DFT results

compound; symmetry; case; experimental value; method; result
α-Zr; P63/mmc; at 4 GPa; Zr (P63/mmc) at ambient pressure: volume 23.28 Å³/atom (diffraction); r2SCAN meta-GGA; volume per atom 22.6 Å^3/atom
LiF; I4/mmm; -; -; DFT-LDA; lowest ω_opt(Γ) (< 0 if imaginary) 189.6 cm-1